Simulation summary

B19 TiAu (space group Pmma)
functional: DFT (PBEsol)
DOS near EF (about ±0.2 eV): 0.977 states/eV per atom
mean Fermi speed: 3.149 10⁵ m/s
near-EF spin polarization: 7.56 %
largest single-site spin moment (m_max): 0.411 Bohr magnetons
experiment: ordered moment = 0.15 μB (for Ti, at 2 K, by neutron diffraction, on a polycrystal)

Pb3Mg2S5 (space group C2/m), on the lattice of Pb3Cd2S5
functional: r2SCAN meta-GGA
directional harmonic mean hole mass ⟨1/mh*⟩⁻¹: 0.287 m_0

Sr2Cu2O5 (space group Pbam), -2% uniaxial strain along [001]
functional: HSE06 hybrid DFT
atomic volume: 12 Å^3/atom

Cd4SeTeS2 (space group Amm2), +1.6% biaxial strain in the (100) plane
functional: PET-OMat-S+D3(BJ) (machine-learned potential)
atomic volume: 29 Å^3/atom

CoNi5S8 (space group F-43m)
functional: HSE06 hybrid DFT
DOS near EF (about ±0.4 eV): 0.304 states/eV per atom

Sc4CuSeS2 (space group P2/m), on the lattice of Y4CuSeS2
functional: TM
DOS near EF (about ±0.2 eV): 0.708 states/eV per atom

BaGaGeF (space group P4/nmm)
functional: r2SCAN meta-GGA
calculated density: 5.609 g/cm³
average nearest-neighbor distance: 2.633 Å
a-axis lattice constant: 4.257 Å
Ga-site bond length averaged over the 4 nearest neighbours: 2.634 Å

Ti6Ga2O (space group Fm-3m)
functional: DFT (PBEsol)
formation energy from the elements: -0.9 eV atom⁻¹

C18H12F4 (space group P-1), +1% uniaxial strain along [010]
functional: HSE06+D3
theoretical smallest direct gap: 2.345 eV
energy relative to the unstrained structure: -0.144 meV atom⁻¹
uniaxial stress (tension positive): 0.108 GPa

BeZn3Te3S (space group R3m)
functional: HISS+SOC
theoretical smallest direct gap: 2.376 eV
directional harmonic mean hole mass ⟨1/mh*⟩⁻¹: 0.313 m_0

Pb2CaB6O12 (space group R-3)
functional: r2SCANh
theoretical smallest direct gap: 5.920 eV
median optical transition energy: 10.48 eV

NdCuSn3 (space group I4mm)
functional: rMS-RPBEl
remark: not the ground state; doubtful
DOS near EF (about ±0.2 eV): 1.359 states/eV per atom
near-EF spin polarization: 76.43 %

MgRuCo2C (space group P4/mmm), -3% biaxial strain in the (001) plane
functional: DFT (PBEsol)
net magnetization: 0.0 Bohr magnetons per atom

LuCuSb2 (space group P4/nmm)
functional: r2SCAN meta-GGA
formation energy from the elements: -0.6 eV atom⁻¹

Cu7S5SeTe (space group R3m)
functional: PET-OMat-S (machine-learned potential)
remark: without LO-TO splitting
highest optical phonon frequency at Γ: 324 cm⁻¹

ScNiZnAl (space group F-43m)
functional: DFT (PBEsol)
bulk modulus K: 120 GPa

P (space group R-3m), at 6 GPa
functional: rVV10
electron effective mass m*: 0.25 m_0
experiment: P (black phosphorus, Cmce) at ambient pressure: electron mass = 0.103 m_e (single crystal, cyclotron mass, field perpendicular to bc plane, 1.3-3.2 meV, cyclotron resonance)

orthorhombic WO3 (space group Pbcn), -3% biaxial strain in the (001) plane, other dimensions held
functional: HSE06 hybrid DFT
electron effective mass m*: 0.41 m_0
experiment: unstrained WO3 (P21/c): electron mass = 0.9 m_e (298 K, approximate value)

KLiAgF6 (space group P-31c)
functional: r2SCAN meta-GGA
calculated density: 3.238 g/cm³
average nearest-neighbor distance: 2.059 Å
a-axis lattice constant: 5.225 Å
unit-cell edge length c: 11.62 Å
K-site bond length averaged over the 6 nearest neighbours: 2.628 Å

ordered Cd0.4Zn0.6Se (space group I-4m2)
functional: r2SCAN+D3(BJ)
electron effective mass m*: 0.11 m_0

OsTlBr6 (space group R-3m), -0.75% uniaxial strain along [11-20]
functional: DFT (PBEsol)
atomic volume: 30 Å^3/atom

Cs4Sn2Cl4IBr3 (space group Amm2)
functional: vdW-DF-C09
directional harmonic mean hole mass ⟨1/mh*⟩⁻¹: 0.243 m_0

C10H7Bi3 (space group P-1), on the lattice of C10H7Sb3
functional: rVV10
remark: doubtful
directional harmonic mean hole mass ⟨1/mh*⟩⁻¹: 0.592 m_0

Hf8Co4SnSb3 (space group Cm)
functional: PET-OMat-S (machine-learned potential)
atomic volume: 20 Å^3/atom

VS3 (space group Cmcm)
functional: r2SCAN+D3(BJ)
remark: not the ground state; doubtful: a missing or small moment may come from starting with too little spin, or none
formation energy from the elements: -0.8 eV atom⁻¹

ordered Ba0.5Sr0.5O2 (space group C2/m), at 4 GPa
functional: evGW@r2SCAN
theoretical VBM–CBM gap: 5.4 eV

monoclinic InTaO4, +2.25% shear strain between [100] and [010]
functional: AM05
energy relative to the unstrained structure: 1.297 meV atom⁻¹
τ: 1.519 GPa

Pd2CoNiSb8 (space group P-1)
functional: DFT (PBEsol)
atomic volume: 21 Å^3/atom

W2PdPtNi2 (space group P4mm)
functional: DFT (PBEsol)
DOS near EF (about ±0.2 eV): 0.865 states/eV per atom
Voigt–Reuss–Hill shear modulus: 101.0 GPa
Young's modulus (Voigt–Reuss–Hill average): 269.7 GPa
elastic stiffness c11: 467.5 GPa
elastic stiffness c12: 144.9 GPa
elastic stiffness c13: 219.1 GPa

Hf8Cr (space group I4/mmm)
functional: r2SCAN meta-GGA
remark: doubtful: it includes the strain energy of another functional's geometry
formation energy from the elements: 0.3 eV atom⁻¹

AlInS3 (space group R3m)
functional: r2SCAN+D3(BJ)
formation energy from the elements: -1.0 eV atom⁻¹

Hf5Ru4Co (space group P4/mmm)
functional: DFT (PBEsol)
a-axis lattice constant: 3.200 Å
unit-cell edge length c: 15.85 Å
calculated density: 13.86 g/cm³
average nearest-neighbor distance: 2.757 Å